First-principles data

According to r2SCAN, Fe4Co8Ga3Ge in #166 has a site magnetic moment (max.) of 2.99 μB, a magnetisation μ0M of 1.35 T, an unsigned degree of spin polarisation at EF of 40 % and a ferromagnetic stabilization energy relative to the lowest competing magnetic order of 92 meV per magnetic atom.
At the r2SCAN level, Ce4As3 in #220 (remark: the magnetic order is undecided) shows a site magnetic moment (max.) of 1.26 μB, a magnetisation μ0M of 0.42 T and an unsigned degree of spin polarisation at EF of 20 %.
At the r2SCAN+rVV10 level, double perovskite Bi2NiMnO6 in #14 shows a site magnetic moment (max.) of 2.61 μB, a magnetisation μ0M of 0.51 T and a ferromagnetic stabilization energy relative to the lowest competing magnetic order of 4 meV per magnetic atom. Measurements on Bi2NiMnO6 (C2) find a saturation moment per atom of 0.4 μB (bulk).
At the r2SCAN+U level, O3-NaTiO2 in R-3m shows a site magnetic moment (max.) of 0.69 μB, a magnetisation μ0M of 0.00 T and a ferromagnetic stabilization energy relative to the lowest competing magnetic order of -18 meV per magnetic atom.
At the r2SCAN level, GdSnTe in P4/nmm (remark: the magnetic order is undecided) shows a site magnetic moment (max.) of 7.09 μB, a magnetisation μ0M of 0.00 T, an unsigned degree of spin polarisation at EF of 0.00 % and a ferromagnetic stabilization energy relative to the lowest competing magnetic order of -2 meV per magnetic atom.
According to r2SCAN, Sc3ReB7 in #63 (remark: the magnetic order is undecided) has a site magnetic moment (max.) of 0.31 μB, a magnetisation μ0M of 0.05 T, an unsigned degree of spin polarisation at EF of 34 % and a ferromagnetic stabilization energy relative to the lowest competing magnetic order of 2 meV per magnetic atom.
According to r2SCAN, Sr3Os2O9 in #166 has a site magnetic moment (max.) of 0.64 μB, a magnetisation μ0M of 0.00 T, an unsigned degree of spin polarisation at EF of 0.00 % and a ferromagnetic stabilization energy relative to the lowest competing magnetic order of -77 meV per magnetic atom.
According to r2SCAN, Tb2Fe5Co12 in #166 (remark: 4f moments left out) has a site magnetic moment (max.) of 2.88 μB, a magnetisation μ0M of 1.56 T, an unsigned degree of spin polarisation at EF of 63 % and a ferromagnetic stabilization energy relative to the lowest competing magnetic order of 121 meV per magnetic atom.
At the r2SCAN level, CeBN in #63 (remark: the magnetic order is undecided) shows a site magnetic moment (max.) of 0.22 μB, a magnetisation μ0M of 0.00 T, an unsigned degree of spin polarisation at EF of 0.00 % and a ferromagnetic stabilization energy relative to the lowest competing magnetic order of 0.0 meV per magnetic atom.
At the r2SCAN level, Rb3MnO3 in P21/c shows a site magnetic moment (max.) of 2.98 μB, a magnetisation μ0M of 0.00 T and a ferromagnetic stabilization energy relative to the lowest competing magnetic order of -48 meV per magnetic atom.
According to r2SCAN+U, Ba2Cr2Ti4O13 in #12 has a site magnetic moment (max.) of 2.35 μB, a magnetisation μ0M of 0.00 T and a ferromagnetic stabilization energy relative to the lowest competing magnetic order of -6 meV per magnetic atom.
According to r2SCAN, Ba5Cr5O14 in P-3m1 (remark: the magnetic order is undecided) has a site magnetic moment (max.) of 2.26 μB, a magnetisation μ0M of 0.00 T and a ferromagnetic stabilization energy relative to the lowest competing magnetic order of -82 meV per magnetic atom. Experiment gives it an ordered moment of 0.9 μB (5-layer polytype, for Cr, 5 K, neutron powder diffraction).
According to r2SCAN, Lu2C in #166 (remark: the magnetic order is undecided) has a site magnetic moment (max.) of 0.01 μB, a magnetisation μ0M of 0.03 T and an unsigned degree of spin polarisation at EF of 33 %.
According to r2SCAN, La6P5 in C2/m has a site magnetic moment (max.) of 0.03 μB, a magnetisation μ0M of 0.04 T and an unsigned degree of spin polarisation at EF of 8 %.
At the r2SCAN level, Ba2UN3 in C2/c (remark: the magnetic order is undecided) shows a site magnetic moment (max.) of 0.94 μB, a magnetisation μ0M of 0.00 T, an unsigned degree of spin polarisation at EF of 0.00 % and a ferromagnetic stabilization energy relative to the lowest competing magnetic order of 0.0 meV per magnetic atom.
At the r2SCAN level, BaSrGdBiO6 in #2 (remark: the magnetic order is undecided) shows a site magnetic moment (max.) of 6.83 μB, a magnetisation μ0M of 0.00 T and a ferromagnetic stabilization energy relative to the lowest competing magnetic order of 0.0 meV per magnetic atom.
At the r2SCAN level, MnO(SeO4) in C2/c shows a site magnetic moment (max.) of 2.17 μB, a magnetisation μ0M of 0.00 T and a ferromagnetic stabilization energy relative to the lowest competing magnetic order of -107 meV per magnetic atom.
At the r2SCAN level, Fe3Pd8 in #12 shows a site magnetic moment (max.) of 3.52 μB, a magnetisation μ0M of 0.90 T, an unsigned degree of spin polarisation at EF of 50 % and a ferromagnetic stabilization energy relative to the lowest competing magnetic order of 40 meV per magnetic atom.
According to r2SCAN, ThCo2Sn2 in #129 has a site magnetic moment (max.) of 1.35 μB, a magnetisation μ0M of 0.00 T and an unsigned degree of spin polarisation at EF of 0.00 %.
According to r2SCAN+U, Au3V2O8 in #2 (remark: the magnetic order is undecided) has a site magnetic moment (max.) of 0.17 μB, a magnetisation μ0M of 0.06 T, an unsigned degree of spin polarisation at EF of 8 % and a ferromagnetic stabilization energy relative to the lowest competing magnetic order of 0.0 meV per magnetic atom.
At the r2SCAN level, Hf2NiAl3 in #166 shows a site magnetic moment (max.) of 0.39 μB, a magnetisation μ0M of 0.00 T, an unsigned degree of spin polarisation at EF of 0.00 % and a ferromagnetic stabilization energy relative to the lowest competing magnetic order of -12 meV per magnetic atom.
At the r2SCAN level, FeRh3 in P63/mmc shows a site magnetic moment (max.) of 3.36 μB, a magnetisation μ0M of 0.00 T, an unsigned degree of spin polarisation at EF of 0.00 % and a ferromagnetic stabilization energy relative to the lowest competing magnetic order of -73 meV per magnetic atom.
At the r2SCAN level, Mg2TiIn4 in #65 shows a site magnetic moment (max.) of 0.94 μB, a magnetisation μ0M of 0.00 T, an unsigned degree of spin polarisation at EF of 0.00 % and a ferromagnetic stabilization energy relative to the lowest competing magnetic order of -16 meV per magnetic atom.
According to r2SCAN, MnFeCo2 in #225 has a site magnetic moment (max.) of 3.15 μB, a magnetisation μ0M of 2.31 T, an unsigned degree of spin polarisation at EF of 21 % and a ferromagnetic stabilization energy relative to the lowest competing magnetic order of 259 meV per magnetic atom.
At the r2SCAN level, Sc3ZrO in P4/mmm shows a site magnetic moment (max.) of 1.02 μB, a magnetisation μ0M of 0.00 T, an unsigned degree of spin polarisation at EF of 0.00 % and a ferromagnetic stabilization energy relative to the lowest competing magnetic order of -35 meV per magnetic atom.
According to r2SCAN, Fe2SiSe4 in #62 has a site magnetic moment (max.) of 3.41 μB, a magnetisation μ0M of 0.00 T and a ferromagnetic stabilization energy relative to the lowest competing magnetic order of -85 meV per magnetic atom. Measurements on it find an ordered moment of 4.04 μB (olivine-type orthorhombic, for Fe, 80 K, powder neutron diffraction).
According to r2SCAN, V3O2Te4 in #12 (remark: the magnetic order is undecided) has a site magnetic moment (max.) of 2.30 μB, a magnetisation μ0M of 0.28 T, an unsigned degree of spin polarisation at EF of 74 % and a ferromagnetic stabilization energy relative to the lowest competing magnetic order of 0.0 meV per magnetic atom.
According to r2SCAN+U, Mg3Cr2O7 in #36 has a site magnetic moment (max.) of 1.64 μB, a magnetisation μ0M of 0.00 T and a ferromagnetic stabilization energy relative to the lowest competing magnetic order of -4 meV per magnetic atom.
According to r2SCAN+rVV10, Ca6Zn2In in #71 (remark: the magnetic order is undecided) has a site magnetic moment (max.) of 0.14 μB, a magnetisation μ0M of 0.00 T and an unsigned degree of spin polarisation at EF of 2 %.
At the r2SCAN level, YFeCo in #74 shows a site magnetic moment (max.) of 2.71 μB, a magnetisation μ0M of 0.75 T, an unsigned degree of spin polarisation at EF of 40 % and a ferromagnetic stabilization energy relative to the lowest competing magnetic order of 113 meV per magnetic atom.
At the r2SCANh level, InIrO4 in #14 shows a site magnetic moment (max.) of 0.74 μB and a magnetisation μ0M of 0.00 T.
According to r2SCAN, TlFe2Cl6 in #15 has a site magnetic moment (max.) of 3.59 μB, a magnetisation μ0M of 0.00 T and a ferromagnetic stabilization energy relative to the lowest competing magnetic order of -5 meV per magnetic atom.